First-principles data

We ran PET-OMAD-S (machine-learned potential) on Hf2CN (P4/mmm) and found that its G_VRH is 170.8 GPa, its VRH-averaged elastic modulus E is 416.2 GPa, its C11 is 464.9 GPa, its C12 is 178.5 GPa, its C13 is 93.17 GPa and its C33 is 557.1 GPa.
When ordered In0.5Sc0.5N (P3m1) (keeping the InAlN2 lattice) is calculated with HSE03, the calculated band gap is 2.75 eV.
We ran DFT (PBEsol) on AlGa2P2Sb (Cm) and found that its K0 is 72 GPa.
When Mg3Sb2 (P-3m1) is calculated with DFT (PBEsol), the lowest optical phonon frequency at Γ (imaginary shown as negative) is 74.66 cm^-1.
When zinc-blende CdS (F-43m) (at 4 GPa) is calculated with DFT (PBEsol), the mean atomic volume is 23.3 Å³/atom. As measured, CdS (F-43m) at ambient pressure has a volume of 24.81 Å³/atom (diffraction).
We ran LAK on ZnKAs (P63/mmc) (+1% uniaxial deformation along [0001]) and found that its calculated band gap is 1.12 eV.
We ran DFT-LDA on Ir2AgNi (P4/mmm) and found that its DOS near EF (about ±0.2 eV) is 1.380 states/eV per atom.
We ran DFT (PBEsol) on cubic boron nitride and found that its mean κ_lat (T = 300 K) is 866.8 W/m·K and its direction-averaged lattice contribution to the thermal conductivity at 300 K with every element isotopically pure is 1814 W/m·K. Experimentally, BN (F-43m) has a thermal conductivity of 760 W/(m K) (cubic, 300 K).
When W3Ta2 (R-3m) is calculated with DFT (PBEsol), the ρab (phonon-limited, 300 K) is 4.639 uOhm cm, the c-axis resistivity due to electron-phonon scattering at 300 K is 5.376 uOhm cm, the electron-phonon coupling constant λ is 0.174 and the electronic mean free path ℓ at 300 K is 23.69 nm. Measurements on Ta0.4W0.6 (alloy, Im-3m) find a resistivity of 22.5 μΩ cm (polycrystal, powder metallurgy, read from smoothed curve).
We ran DFT-LDA on antifluorite dipotassium selenide and found that its mean atomic volume is 34.3 Å³/atom. Measurements on it find a volume of 37.69 Å³/atom (diffraction).
We ran DFT (PBEsol) on TiTaAl2 (I4/mmm) and found that its K0 is 144 GPa.
When cubic BAs (F-43m) (+1% biaxial strain in the (001) plane) is calculated with GFN1-xTB (tight binding), the mean atomic volume is 13.2 Å³/atom. In experiments on unstrained BAs (F-43m), the volume is 13.63 Å³/atom (diffraction).
We ran PET-MAD-S 1.6 (machine-learned potential) on ordered Ta0.5Nb0.5N (P-3m1) and found that its mean atomic volume is 10.6 Å³/atom.
We ran DFT (PBE) on ZnTe (zinc telluride) and found that its electron effective mass is 0.09 m₀. As measured, ZnTe (F-43m) has an electron mass of 0.13 m_e.
We ran r2SCAN meta-GGA on AgMo3 (Pm-3n) and found that its E_form is 0.43 eV/atom.
When Ga2Hf (P6/mmm) is calculated with DFT (PBEsol) (remark: doubtful: the k-mesh, or the interpolation on it, may be too coarse), the density is 10.50 g/cc, the nearest-neighbor distance averaged over all atoms is 2.594 Å, the a-axis lattice constant is 4.202 Å, the cell length c is 3.289 Å and the average Ga-site bond length (3 nearest neighbors) is 2.426 Å.
When InBN2 (P-4m2) (-1% biaxial strain in the (110) plane) is calculated with WC, the calculated band gap is 0.91 eV.
When AlTaN2 (P3m1) is calculated with MACE-MPA-0 (machine-learned potential), the G_VRH is 69.96 GPa, the VRH-averaged elastic modulus E is 190.2 GPa, the C11 is 339.6 GPa, the C12 is 195.6 GPa, the C13 is 164.2 GPa and the C33 is 308.9 GPa.
We ran PET-MAD-S 1.6 (machine-learned potential) on PbSb2O6 (P-31m) and found that its mean κ_lat (T = 300 K) is 5.067 W/m·K, its lattice contribution to the thermal conductivity normal to the c axis at 300 K is 6.425 W/m·K, its κL,c(300 K) is 2.353 W/m·K and its direction-averaged lattice contribution to the thermal conductivity at 300 K with every element isotopically pure is 5.095 W/m·K.
When NbZrCN (P3m1) is calculated with DFT (PBEsol), the E_form is -1.16 eV/atom.
When Ga2NP (P-4m2) is calculated with PET-OMAD-S (machine-learned potential), the E_form is -0.29 eV/atom.
When Y2Si (R-3m) is calculated with r2SCAN+rVV10, the mean atomic volume is 29.8 Å³/atom.
When anatase TiO2 (I41/amd) (+2% biaxial strain in the (001) plane) is calculated with GFN1-xTB (tight binding) (remark: doubtful), the direction-averaged hole mass mh (harmonic mean) is 1.436 m₀. As measured, unstrained TiO2 (anatase, I41/amd) has a hole mass of 0.8 m_e (298 K).
When AlN (aluminium nitride) ((0001) in-plane biaxial strain of -1%) is calculated with DFT (PBEsol), the calculated band gap is 4.27 eV. In experiments on unstrained AlN (2H, P63mc), the band gap is 6.2 eV (direct).